DFT results

At the DFT (LDA) level, orthorhombic Al1 Ga1 P1 Sb1 [P2221, no. 17] shows a V/N of 23.7 Å³/atom.
At the DFT-HSE06 level, NiAs-type PtSn [P63/mmc, no. 194] ((11-20) biaxial strain, ε = +1.6%) shows a V/N of 20.4 Å³/atom. Experimentally, unstrained PtSn (P63/mmc) has a volume of 19.91 Å³/atom (diffraction).
At the DFT (LDA) level, MgCdSeTe [Cc] shows a calculated bandgap energy of 1.15 eV.
At the r2SCAN+rVV10 level, tetragonal Ni1 Si1 Sn2 Sr1 [I4mm, no. 107] shows a DOS near E_F (about ±0.2 eV) of 0.293 states/eV per atom.
According to DFT-HSE06, trigonal Al9 Mo2 Ru1 [P312, no. 149] has a calculated bandgap energy of 0.00 eV.
At the DFT-r2SCAN level, orthorhombic Ge1 Si1 Ta2 Zr2 [Imma, no. 74] ((001) biaxial strain, ε = +1%) shows a V/N of 18.7 Å³/atom.
According to OFR2, tetragonal palladium monoxide [P42/mmc, no. 131] (ε_[001] = +2%, uniaxial) has a V/N of 12.4 Å³/atom. Experimentally, unstrained PdO (P42/mmc) has a volume of 12.23 Å³/atom (diffraction).
According to SevenNet-l3i5 (machine-learned potential), monoclinic Cd3 S2 Se4 Zn3 [Cm, no. 8] has a bulk elastic modulus of 53 GPa.
According to MACE-MPA-0 (machine-learned potential), trigonal Al2 In4 N3 Sb3 [P3m1, no. 156] has a C44 of 11.32 GPa, a VRH Poisson's ratio of 0.397, a longitudinal wave velocity of the polycrystalline aggregate of 3.538 km/s, a S-wave velocity of the polycrystalline material of 1.464 km/s and a Debye temperature from elastic constants of 173.7 K.
According to PBEsol+SOC, orthorhombic Rh2 W1 [Immm, no. 71] has a DOS near E_F (about ±0.2 eV) of 0.977 states/eV per atom.
According to PET-OMAD-S (machine-learned potential), Zr6Ta3Ir2Rh [Cmmm] (+2.25% biaxial strain in the (100) plane) has a lowest ω_opt(Γ) (< 0 if imaginary) of 46.08 1/cm.
At the rVV10 level, rhombohedral LaBr2 (lanthanum dibromide) [R3m, no. 160] ((0001) biaxial strain, ε = +1.2%) shows a calculated bandgap energy of 0.00 eV.
According to DFT-r2SCAN, metacinnabar (mercuric sulfide) (ε_[001] = +0.5%, uniaxial) has an energy difference ΔE with respect to the unstrained lattice of 0.038 meV/atom and an axial stress under uniaxial loading (tensile positive) of 0.100 GPa.
At the SCAN+rVV10 level, trigonal C1 Nb1 Sn1 Ti1 [P-3m1, no. 164] shows a DOS near E_F (about ±0.2 eV) of 0.440 states/eV per atom.
According to sX-LDA, body-centered tetragonal indium has a mean magnitude of the group velocity on the Fermi surface of 16.58 10⁵ m/s.
According to mBEEF, hexagonal In1 Sb1 Sn1 [P63mc, no. 186] (ε_[0001] = -1.2%, uniaxial) has a V/N of 29.2 Å³/atom.